DFT results

(001)-oriented La3SbN2 surface (space group Pmmn, No. 59) / r²SCAN+rVV10 / work function: 2.45 eV
(010)-oriented Ti2ZnN surface (space group Cmcm, No. 63) / r²SCAN / work function: 4.69 eV
PdSbO4 (space group Cmmm) / r²SCAN+rVV10 / volume: 11.5 Å³/atom
Ca2AlCrO5 (space group Ima2, No. 46) / the RPA on the spins' coupling (on r²SCAN+U's orbitals) / lead of parallel spins by the RPA: -85 meV per magnetic atom / coupling across one anion by the RPA: -21.2 meV
(110)-oriented Mg6VO8 surface (space group Fm-3m, No. 225) / r²SCAN / surface energy: 2.26 J/m2
Sr2ZnMoO6 (space group I4/m, No. 87) / HSE / calculated band gap: 3.65 eV; vs measured: band gap 2.7 eV (powder, diffuse reflectance)
EuHfF7 (space group P21, No. 4) / r²SCAN+rVV10 / bulk modulus: 34 GPa
Mn2CoB2 (space group P4/mbm, No. 127) / r²SCAN / bulk modulus: 222 GPa